DFT results

compound & space group & system & theory & remark & result & experiment \\
\hline
Au$_{2}$CdZn & #139 & - & HSE & - & density of states within about 0.2 eV of the Fermi level 0.209 states/eV per atom; mean Fermi velocity 16.91 10⁵ m/s & - \\
MnNi6Cu & P4/mmm & - & OFR2 & - & density of states within about 0.2 eV of the Fermi level 0.939 states/eV per atom; spin polarisation near the Fermi level -45.25 %; largest spin moment on one atom 3.377 μB & - \\
Ba$_{2}$Au$_{6}$SiGe & #99 & at 4 GPa & r²SCAN & doubtful: the k-mesh, or the interpolation on it, may be too coarse & density of states within about 0.2 eV of the Fermi level 0.426 states/eV per atom & - \\
Au$_{4}$InSb$_{3}$ & #65 & +1.5% biaxial strain in the (010) plane, other dimensions held & GGA-PBEsol & - & density of states within about 0.2 eV of the Fermi level 0.455 states/eV per atom; energy relative to the unstrained cell 6.806 meV/atom; mean in-plane stress, positive in tension 3.050 GPa & - \\
NbSn$_{2}$S$_{3}$Se$_{3}$ & #146 & at 2 GPa & rev-vdW-DF2 & doubtful: the average over energy may be far from the value at the Fermi level itself, and can even change the other way & density of states within about 0.2 eV of the Fermi level 0.247 states/eV per atom & - \\
Ti2TaMoCu2 & P4mm & - & HSE12s & - & density of states within about 0.2 eV of the Fermi level 0.632 states/eV per atom & - \\
Cr$_{4}$FeIr$_{4}$ & #44 & - & HSE & doubtful: the cells may differ in a second way, such as a distortion that only some of them made, so their differences needn't come from the stated change & density of states within about 0.2 eV of the Fermi level 0.622 states/eV per atom & - \\
La4Ag5Au & Amm2 & - & r²SCAN & - & density of states within about 0.2 eV of the Fermi level 0.818 states/eV per atom; shear modulus (Hill average) 14.57 GPa; Young's modulus (Hill average) 40.08 GPa; Poisson's ratio (Hill average) 0.375; longitudinal speed of sound in a polycrystal 2.987 km/s; transverse speed of sound in a polycrystal 1.335 km/s & - \\
MoCoIrGe & #216 & - & rev-vdW-DF2 & - & density of states within about 0.2 eV of the Fermi level 0.673 states/eV per atom; mean Fermi velocity 2.436 10⁵ m/s & - \\
Ru$_{2}$NiSn$_{3}$ & #65 & - & HSE & - & density of states within about 0.2 eV of the Fermi level 0.418 states/eV per atom & - \\
Ir$_{3}$Ge & #221 & - & MS2 & - & density of states within about 0.2 eV of the Fermi level 0.999 states/eV per atom; mean Fermi velocity 2.744 10⁵ m/s & - \\
MgHf$_{5}$ & #189 & - & OFR2 & - & density of states within about 0.2 eV of the Fermi level 0.862 states/eV per atom & - \\
Rh$_{2}$CoGe & #139 & on the lattice of Rh2CoPb & r²SCAN & doubtful: it relaxed to a cell whose proportions differ from the given one's by over 8% & density of states within about 0.2 eV of the Fermi level 0.442 states/eV per atom; mean Fermi velocity 4.760 10⁵ m/s; spin polarisation near the Fermi level -16.33 %; elastic constant C11 0.25 GPa; elastic constant C12 173.7 GPa; elastic constant C13 87.41 GPa & - \\
Nb$_{5}$Te$_{2}$ & #139 & - & r2SCAN+D3(BJ) & - & density of states within about 0.2 eV of the Fermi level 0.796 states/eV per atom & - \\
NbCu & P4/nmm & - & LDA & - & density of states within about 0.2 eV of the Fermi level 1.004 states/eV per atom; mean Fermi velocity 2.858 10⁵ m/s & - \\
ZrNb4Co & P4/mmm & - & TM & - & density of states within about 0.2 eV of the Fermi level 1.304 states/eV per atom & - \\
Ni$_{7}$Ir & #123 & - & GGA-PBEsol & - & density of states within about 0.2 eV of the Fermi level 1.601 states/eV per atom; spin polarisation near the Fermi level -42.92 %; largest spin moment on one atom 0.725 μB & - \\
MnBiO3 & Pm-3m & - & GGA-PBEsol & - & density of states within about 0.2 eV of the Fermi level 0.282 states/eV per atom; spin polarisation near the Fermi level -22.45 %; largest spin moment on one atom 3.028 μB & MnBiO3 (monoclinic perovskite, C2): ordered moment 3.2 μB (for Mn, 20 K, neutron powder diffraction) \\
CTe2 & P63/mmc & - & rVV10 & - & density of states within about 0.2 eV of the Fermi level 0.578 states/eV per atom; energy relative to the Ibam structure 379.8 meV/atom & - \\
Y$_{4}$Co$_{2}$InGa$_{3}$ & #8 & +3% uniaxial strain along [010], other dimensions held & LDA & - & density of states within about 0.2 eV of the Fermi level 0.969 states/eV per atom & - \\
KOsOCl$_{4}$ & #12 & - & MVS & - & density of states within about 0.2 eV of the Fermi level 0.405 states/eV per atom; spin polarisation near the Fermi level -53.08 % & - \\
HfTaZr$_{2}$Ge$_{2}$ & #99 & - & r²SCAN & - & density of states within about 0.2 eV of the Fermi level 0.647 states/eV per atom; shear modulus (Hill average) 53.87 GPa; Young's modulus (Hill average) 143.1 GPa; elastic constant C11 181.6 GPa; elastic constant C12 127.7 GPa; elastic constant C13 84.72 GPa & - \\
Hf2ZrTiN4 & C2/m & +3% biaxial strain in the (100) plane, other dimensions held & GGA-PBEsol & - & density of states within about 0.2 eV of the Fermi level 0.388 states/eV per atom; energy relative to the unstrained cell 36.49 meV/atom; mean in-plane stress, positive in tension 16.88 GPa & - \\
Ti$_{2}$NbAl & #123 & - & mBEEF & - & density of states within about 0.2 eV of the Fermi level 0.999 states/eV per atom; mean Fermi velocity 3.539 10⁵ m/s & - \\
TiCoNiCu & #47 & - & HSE & - & density of states within about 0.2 eV of the Fermi level 0.142 states/eV per atom; shear modulus (Hill average) 91.72 GPa; Young's modulus (Hill average) 238.6 GPa; Poisson's ratio (Hill average) 0.301; longitudinal speed of sound in a polycrystal 6.255 km/s; transverse speed of sound in a polycrystal 3.339 km/s & - \\
Co & #223 & - & LDA & - & density of states within about 0.2 eV of the Fermi level 1.240 states/eV per atom; spin polarisation near the Fermi level -69.19 %; largest spin moment on one atom 1.601 μB & Co (phase not stated): ordered moment 1.71 μB (for Co, net of 3d and 4s parts, neutron diffraction) \\
fct CoPt & - & +3% biaxial strain in the (001) plane & OFR2 & - & density of states within about 0.2 eV of the Fermi level 1.045 states/eV per atom; mean Fermi velocity 3.681 10⁵ m/s; spin polarisation near the Fermi level -64.37 %; largest spin moment on one atom 1.978 μB; energy relative to the unstrained cell 24.84 meV/atom; mean in-plane stress, positive in tension 9.458 GPa & CoPt (P4/mmm): ordered moment 1.7 μB (for Co, on a powder) \\
Fe6PtPd & Fm-3m & +1.5% uniaxial strain along [001], other dimensions held & GGA-PBEsol & - & density of states within about 0.2 eV of the Fermi level 1.090 states/eV per atom; spin polarisation near the Fermi level -63.24 %; largest spin moment on one atom 2.647 μB; magnetocrystalline anisotropy (positive for an easy axis) -0.030 meV/atom; magnetocrystalline anisotropy per volume (positive for an easy axis) -0.377 MJ/m³; orbital moment of the most magnetic element 0.073 μB & - \\
Ta3B4 & Immm & +2.4% biaxial strain in the (001) plane, other dimensions held & r²SCAN & - & density of states within about 0.2 eV of the Fermi level 0.269 states/eV per atom; energy relative to the unstrained cell 25.86 meV/atom; mean in-plane stress, positive in tension 15.89 GPa & - \\
YPd5Al4 & P4/mmm & +1.5% uniaxial strain along [100] & r2SCAN+SOC & doubtful & density of states within about 0.2 eV of the Fermi level 0.370 states/eV per atom & - \\
MoPd$_{8}$ & #139 & - & r2SCAN+SOC & doubtful: the average over energy may be far from the value at the Fermi level itself, and can even change the other way & density of states within about 0.2 eV of the Fermi level 0.788 states/eV per atom & - \\
Co$_{2}$Pt$_{2}$Ni$_{3}$ & #166 & -2.4% uniaxial strain along [1-100] & r²SCAN & - & density of states within about 0.2 eV of the Fermi level 1.040 states/eV per atom; spin polarisation near the Fermi level -71.58 %; largest spin moment on one atom 2.056 μB; energy relative to the unstrained cell 6.971 meV/atom; uniaxial stress, positive in tension -7.642 GPa & - \\